Compound & Space group & experiment & Method & Volume per atom [Å^3/atom] \\
\hline
LaO$_{6}$Y$_{3}$ & P3m1, #156 & - & DFT-PBEsol & 13.9 \\
ordered Zr$_{0.6}$Ti$_{0.4}$C & C2/m, #12 & - & DFT-PBE & 12.0 \\
ordered Cd$_{0.5}$Hg$_{0.5}$Te & R3m, #160 & - & PET-OMat-S+D3(BJ) (machine-learned potential) & 35.0 \\
CoRuSi4 & Pmmn & - & DFT (r2SCAN) & 13.6 \\
B$_{2}$Ru$_{3}$Th & P6/mmm, #191 & volume = 13.54 Å³/atom (diffraction) & DFT-PBEsol & 13.2 \\
GdNi$_{5}$ & P6/mmm, #191 & volume = 13.76 Å³/atom (diffraction) & DFT-PBEsol & 13.1 \\
bismuth(III) fluoride & Pm-3m, #221 & BiF3 (Fm-3m): volume = 12.10 Å³/atom (295 K, diffraction) & DFT-PBEsol & 23.0 \\
RuTiO4 & Cmmm & - & CHGNet 0.3.0 (machine-learned potential) & 11.0 \\
AgLi$_{2}$Sb & F-43m, #216 & volume = 17.83 Å³/atom (diffraction) & DFT (r2SCAN) & 18.1 \\
NOV$_{2}$ & P4/mmm, #123 & - & DFT (LDA) & 8.4 \\
C$_{2}$GeSi$_{2}$Sn$_{2}$Ti & P3m1, #156 & - & DFT-PBE & 18.9 \\
TaNbGeSe & P1 & - & PET-MAD-S 1.6 (machine-learned potential) & 17.5 \\
copper indium oxide & R3m, #160 & CuInO2 (R-3m): volume = 13.60 Å³/atom (diffraction) & DFT-PBEsol & 13.5 \\
GeMo$_{2}$Si$_{5}$W & Cm, #8 & - & PET-OMAD-S (machine-learned potential) & 13.6 \\
ordered Hf$_{0.5}$Ti$_{0.5}$B$_{2}$ & Immm, #71 & - & PET-OMAD-S (machine-learned potential) & 9.1 \\
orthorhombic PtSi & Pnma & volume = 14.95 Å³/atom (diffraction) & CHGNet 0.3.0 (machine-learned potential) & 15.6 \\
O$_{5}$TaV & P2$_{1}$/m, #11 & O5TaV (Pnma): volume = 16.19 Å³/atom (diffraction) & PBEsol+U & 12.8 \\
MoS$_{4}$V & Pmma, #51 & - & DFT (LDA) & 16.3 \\
CuGe$_{2}$SrZn & I-4m2, #119 & - & PET-OMat-S (machine-learned potential) & 19.7 \\
ordered Cd$_{0.5}$Zn$_{0.5}$S & P3m1, #156 & - & DFT-PBEsol & 21.8 \\
ordered Ta$_{0.5}$Nb$_{0.5}$ & Pm-3m, #221 & - & DFT-PBEsol & 17.6 \\
CoFe$_{2}$Pd & Pmma, #51 & - & PET-OMat-S (machine-learned potential) & 12.7 \\
diamond-cubic Ge & Fd-3m & volume = 22.64 Å³/atom (298 K, diffraction) & DFT-PBE & 24.0 \\
AlB$_{3}$GaN$_{2}$P$_{3}$ & Cm, #8 & - & MACE-MPA-0 (machine-learned potential) & 12.6 \\